Li$_{2}$HOI [Pnma] by MACE-MPA-0 (machine-learned potential) => formation enthalpy -1.59 eV per atom
GeBi$_{2}$SeTe$_{3}$ [R3m], ultrathin sheet, 1L by rev-vdW-DF2 => formation enthalpy -0.18 eV per atom
SnSi$_{5}$C$_{6}$ [P3m1] by rev-vdW-DF2 (remark: doubtful: it includes the strain energy of another functional's geometry) => formation enthalpy -0.01 eV per atom
Hf3N4 [Fd-3m] by DFT (LDA) (remark: doubtful: it includes the strain energy of another functional's geometry) => formation enthalpy -1.99 eV per atom
Li$_{3}$SbSe$_{3}$ [R$\bar{3}$] by DFT (PBEsol) => formation enthalpy -0.85 eV per atom
AlIn$_{3}$Ga$_{2}$P$_{2}$Sb$_{4}$ [C2] by r2SCAN+rVV10 (remark: doubtful: it includes the strain energy of another functional's geometry) => formation enthalpy -0.24 eV per atom
chalcopyrite AgInSe$_{2}$ [I$\bar{4}$2d] by DFT (PBEsol) => formation enthalpy -0.36 eV per atom [expt.: formation enthalpy -241.8 kJ/mol]
Sn2SiGeO8 [Immm] by DFT (PBEsol) => formation enthalpy -1.89 eV per atom
beta-Si3N4 [P63/m] by DFT (LDA) => formation enthalpy -1.63 eV per atom [expt.: formation enthalpy -828 kJ/mol (powder, 298.15 K, fluorine combustion calorimetry)]
Cs6InAs3 [P21/m] by DFT (r2SCAN) => formation enthalpy -0.58 eV per atom
ZrGeO$_{4}$ [I$\bar{4}$m2] by DFT (r2SCAN) (remark: doubtful: it includes the strain energy of another functional's geometry) => formation enthalpy -2.68 eV per atom
HfTiCl8 [P2] by PBE+D3(BJ) => formation enthalpy -1.82 eV per atom